Computed values

Within r2SCAN, orthorhombic In2SSe2 (space group #44) is found to have a density of 4.803 g/cm³, a mean distance to the nearest neighbour of 2.494 Å, a lattice constant a of 4.107 Å, a lattice constant b of 12.21 Å, a lattice constant c of 5.783 Å and a mean distance from the In site to its 4 nearest neighbours of 2.581 Å.

tetragonal CoLi7 intermetallic (space group #139) was studied in r2SCAN, where its density equals 1.237 g/cm³, its mean distance to the nearest neighbour equals 2.816 Å, its lattice constant a equals 4.193 Å, its lattice constant c equals 16.41 Å and its mean distance from the Li site to its 12 nearest neighbours equals 2.964 Å.

triclinic Mg4Pt3AuAlGa (space group #1) was studied in r2SCAN, where its density equals 9.158 g/cm³, its mean distance to the nearest neighbour equals 2.590 Å, its lattice constant a equals 5.220 Å, its lattice constant b equals 5.222 Å, its lattice constant c equals 7.786 Å and its mean distance from Ga to its 4 nearest neighbours equals 2.511 Å.

Within PBEsol, Ba2AgMg (space group Amm2) is found to have a density of 4.455 g/cm³, a mean distance to the nearest neighbour of 3.192 Å, a lattice constant a of 4.894 Å, a lattice constant b of 4.896 Å, a lattice constant c of 12.66 Å and a mean distance from the Ba site to its 7 nearest neighbours of 3.622 Å.

Within r2SCAN, orthorhombic Nb2Mo4RhPt intermetallic (space group #47) is found to have a density of 11.31 g/cm³, a mean distance to the nearest neighbour of 2.567 Å, a lattice constant a of 5.012 Å, a lattice constant b of 5.024 Å, a lattice constant c of 5.058 Å and a mean distance from the Rh site to its 12 nearest neighbours of 2.806 Å.

Experimentally, RhB (P63/mmc) has a = 3.309, c = 4.224 Å (hexagonal). Within r2SCAN, RhB (space group P63/mmc) is found to have a density of 9.349 g/cm³, a mean distance to the nearest neighbour of 2.132 Å, a lattice constant a of 3.359 Å, a lattice constant c of 4.134 Å and a mean distance from the Rh site to its 6 nearest neighbours of 2.197 Å.

Within PBEsol, cubic ruthenium nickel germanide RuNiGe2 (space group #225) is found to have a density of 9.566 g/cm³, a mean distance to the nearest neighbour of 2.581 Å, a lattice constant a of 5.961 Å and a mean distance from the Ge site to its 8 nearest neighbours of 2.581 Å.

Within r2SCAN, trigonal HgCd5S3Se3 (space group #156) is found to have a density of 5.577 g/cm³, a mean distance to the nearest neighbour of 2.590 Å, a lattice constant a of 4.252 Å, a lattice constant c of 20.83 Å and a mean distance from the Cd site to its 4 nearest neighbours of 2.609 Å.

cubic lithium nickel silicide LiNi2Si (space group #225) was studied in r2SCAN, where its density equals 6.130 g/cm³, its mean distance to the nearest neighbour equals 2.376 Å, its lattice constant a equals 5.487 Å and its mean distance from the Ni site to its 8 nearest neighbours equals 2.376 Å.

tetragonal SrCoGa intermetallic (space group #129) was studied in PBEsol, where its density equals 5.434 g/cm³, its mean distance to the nearest neighbour equals 2.616 Å, its lattice constant a equals 4.208 Å, its lattice constant c equals 7.465 Å and its mean distance from the Co site to its 4 nearest neighbours equals 2.378 Å.

monoclinic Sn7Ge6Pb3 (space group #6) was studied in r2SCAN, where its density equals 6.219 g/cm³, its mean distance to the nearest neighbour equals 2.644 Å, its lattice constant a equals 6.324 Å, its lattice constant b equals 4.467 Å, its lattice constant c equals 17.85 Å and its β of the conventional cell equals 90.01 °.

tetragonal barium palladium telluride BaPdTe2 (space group #119) was studied in PBEsol, where its density equals 6.960 g/cm³, its mean distance to the nearest neighbour equals 2.862 Å, its lattice constant a equals 4.668 Å, its lattice constant c equals 10.93 Å and its mean distance from the Pd site to its 4 nearest neighbours equals 2.618 Å.

cubic TaPtAl intermetallic (space group #216) was studied in r2SCAN, where its density equals 12.18 g/cm³, its mean distance to the nearest neighbour equals 2.613 Å, its lattice constant a equals 6.035 Å and its mean distance from the Al site to its 4 nearest neighbours equals 2.613 Å.

AgAuCuZn (space group Pmmm) was studied in PBEsol, where its density equals 12.30 g/cm³, its mean distance to the nearest neighbour equals 2.699 Å, its lattice constant a equals 3.591 Å, its lattice constant b equals 4.030 Å, its lattice constant c equals 4.047 Å and its mean distance from the Ag site to its 12 nearest neighbours equals 2.753 Å.

Experimentally, TiCu (amorphous) has a density of 6.25 g/cm³. orthorhombic TiCu intermetallic (space group #65) was studied in r2SCAN, where its density equals 6.595 g/cm³, its mean distance to the nearest neighbour equals 2.613 Å, its lattice constant a equals 6.312 Å, its lattice constant b equals 6.706 Å, its lattice constant c equals 2.651 Å and its mean distance from the Cu site to its 13 nearest neighbours equals 2.779 Å.

triclinic BiP3O4F4 (space group #1) was studied in r²SCAN+D3(BJ), where its density equals 3.974 g/cm³, its mean distance to the nearest neighbour equals 1.666 Å, its lattice constant a equals 5.122 Å, its lattice constant b equals 6.120 Å, its lattice constant c equals 6.872 Å and its mean distance from the Bi site to its 3 nearest neighbours equals 2.165 Å.

Nb2Pt3 (space group I4/mmm) was studied in PBEsol, where its density equals 15.77 g/cm³, its mean distance to the nearest neighbour equals 2.724 Å, its lattice constant a equals 3.398 Å, its lattice constant c equals 14.06 Å and its mean distance from the Nb site to its 14 nearest neighbours equals 2.968 Å.

Within r2SCAN, tetragonal ScZrIr2 intermetallic (space group #123) is found to have a density of 12.56 g/cm³, a mean distance to the nearest neighbour of 2.820 Å, a lattice constant a of 3.142 Å, a lattice constant c of 6.975 Å and a mean distance from the Ir site to its 8 nearest neighbours of 2.824 Å.

In experiments on Zr2Ga (I4/mcm), a = 6.708, c = 5.437 Å (diffraction). Within r2SCAN, Zr2Ga (space group I4/mcm) is found to have a density of 6.857 g/cm³, a mean distance to the nearest neighbour of 2.826 Å, a lattice constant a of 6.701 Å, a lattice constant c of 5.440 Å and a mean distance from the Ga site to its 10 nearest neighbours of 2.847 Å.

Mg4SSeTe2 (space group P3m1) was studied in r2SCAN, where its density equals 3.332 g/cm³, its mean distance to the nearest neighbour equals 2.600 Å, its lattice constant a equals 4.344 Å, its lattice constant c equals 14.13 Å and its mean distance from the Mg site to its 4 nearest neighbours equals 2.663 Å.

orthorhombic Hf6Ag5Au intermetallic (space group #35) was studied in r2SCAN, where its density equals 12.96 g/cm³, its mean distance to the nearest neighbour equals 2.860 Å, its lattice constant a equals 4.853 Å, its lattice constant b equals 14.56 Å, its lattice constant c equals 6.554 Å and its mean distance from the Au site to its 14 nearest neighbours equals 3.095 Å.

Within r2SCAN, tetragonal Ru4NiAl5 intermetallic (space group #123) is found to have a density of 7.639 g/cm³, a mean distance to the nearest neighbour of 2.557 Å, a lattice constant a of 2.980 Å, a lattice constant c of 14.63 Å and a mean distance from the Ni site to its 8 nearest neighbours of 2.545 Å.

Within r2SCAN, orthorhombic rubidium copper sulfide RbCuS (space group #63) is found to have a density of 2.973 g/cm³, a mean distance to the nearest neighbour of 2.523 Å, a lattice constant a of 6.608 Å, a lattice constant b of 11.42 Å, a lattice constant c of 5.362 Å and a shortest distance from Cu to another atom of 2.137 Å.

Experimentally, Ba3As2 (phase not stated) has a density of 4.1 g/cm³ (288 K). Within PBEsol, trigonal barium arsenide (space group #164) is found to have a density of 5.106 g/cm³, a mean distance to the nearest neighbour of 3.306 Å, a lattice constant a of 5.537 Å and a mean distance from Ba to its 11 nearest neighbours of 3.683 Å.

Within r2SCAN, cubic gallium bismuth arsenide Ga4BiAs3 (space group #215) is found to have a density of 5.944 g/cm³, a mean distance to the nearest neighbour of 2.511 Å, a lattice constant a of 5.839 Å and a mean distance from the Bi site to its 4 nearest neighbours of 2.645 Å.

Within r2SCAN, tetragonal Ti2MoNi intermetallic (space group #123) is found to have a density of 7.114 g/cm³, a mean distance to the nearest neighbour of 2.664 Å, a lattice constant a of 3.115 Å, a lattice constant c of 6.023 Å and a mean distance from the Ni site to its 14 nearest neighbours of 2.840 Å.

Within r²SCAN+D3(BJ), monoclinic indium gallium telluride In3GaTe10 (space group #8) is found to have a density of 5.816 g/cm³, a mean distance to the nearest neighbour of 2.767 Å, a lattice constant a of 16.57 Å, a lattice constant b of 4.279 Å, a lattice constant c of 13.61 Å and a β of the conventional cell of 90.71 °.

Experiment gives TiTe2 (P-3m1) a density of 6.28 g/cm³ and a = 3.767, c = 6.492 Å (single crystal). 1T-titanium ditelluride (space group #164) was studied in rVV10, where its density equals 5.998 g/cm³, its mean distance to the nearest neighbour equals 2.801 Å, its lattice constant a equals 3.827 Å, its lattice constant c equals 6.616 Å and its mean distance from the Ti site to its 6 nearest neighbours equals 2.801 Å.

Within r2SCAN, A15 Mo3Sn (space group #223) (+0.8% (110) biaxial strain) is found to have a density of 10.12 g/cm³, a mean distance to the nearest neighbour of 2.624 Å, a shortest distance from Sn to its first shell of neighbours of 2.838 Å, a longest distance from Sn to its first shell of neighbours of 2.865 Å and a strain normal to the (110) plane of -0.656 %.

monoclinic LiCuSi4P6 (space group #8) was studied in r2SCAN, where its density equals 2.786 g/cm³, its mean distance to the nearest neighbour equals 2.241 Å, its lattice constant a equals 6.512 Å, its lattice constant b equals 11.14 Å, its lattice constant c equals 6.510 Å and its β of the conventional cell equals 111.4 °.

Within r2SCAN, HfMoGa (space group I4mm) is found to have a density of 11.09 g/cm³, a mean distance to the nearest neighbour of 2.778 Å, a lattice constant a of 3.410 Å, a lattice constant c of 8.861 Å and a mean distance from the Hf site to its 10 nearest neighbours of 2.871 Å.

Hf2Zr2As (space group P-3m1) was studied in r2SCAN, where its density equals 9.169 g/cm³, its mean distance to the nearest neighbour equals 2.845 Å, its lattice constant a equals 3.424 Å, its lattice constant c equals 10.96 Å and its mean distance from the As site to its 6 nearest neighbours equals 2.663 Å.